Calculated properties

When SrZrO3 (space group #127) is calculated with MACE-MPA-0+D3(BJ) (machine-learned potential), the bulk modulus is 150 GPa. In the lab, SrZrO3 (Pnma) shows a bulk modulus of 157 GPa (powder, quoted from McKnight et al. and Knight and Bull).

We ran DFT-PBEsol on Bh-ordered CoPt and found that its bulk modulus is 256 GPa.

When ZrTi4N5 (space group #71) is calculated with SevenNet-l3i5 (machine-learned potential), the bulk modulus is 281 GPa.

We ran MACE-MPA-0 (machine-learned potential) on RuNiGe2 (space group #4) and found that its bulk modulus is 141 GPa.

We ran DFT-PBEsol on InGa2Al3P6 (space group #157) and found that its bulk modulus is 83 GPa.

We ran MACE-MPA-0+D3(BJ) (machine-learned potential) on Hf2TiS3Se3 (space group #156) and found that its bulk modulus is 35 GPa.

We ran DFT (LDA) on ScTaO4 (space group Pc) and found that its bulk modulus is 195 GPa.

When In4SeS3 (space group Pm) is calculated with PET-MAD-S 1.6+D3(BJ) (machine-learned potential), the bulk modulus is 34 GPa.

When AlGaSb2 (space group P-4m2) is calculated with PET-OMat-S (machine-learned potential), the bulk modulus is 48 GPa.

We ran DFT-PBEsol on Si2COS (space group #9) and found that its bulk modulus is 58 GPa.

We ran PET-OMat-S+D3(BJ) (machine-learned potential) on In3GaSe2S2 (space group #6) and found that its bulk modulus is 29 GPa.

We ran rev-vdW-DF2 on zinc-blende SiGe (space group #216) and found that its bulk modulus is 73 GPa.